Calculated properties

1. bct indium metal: HSE12s theoretical energy gap 0.00 eV; vs measured: band gap = 0 eV (a metal, no gap)
2. ordered BaLaCuSe1.5S1.5 (space group P-1, triclinic), 2/2 superlattice: r²SCAN electron effective mass 0.59 mₑ
3. magnesium gallium selenide (space group P-42m, tetragonal): PET-OMAD-S (machine-learned potential) bulk modulus K 40 GPa
4. ordered Hf0.5Zr0.5NiAuAl (space group P-3m1, trigonal), 2/2 superlattice: r²SCAN average DOS within approximately ±0.4 eV of the Fermi level 0.435 states/eV per atom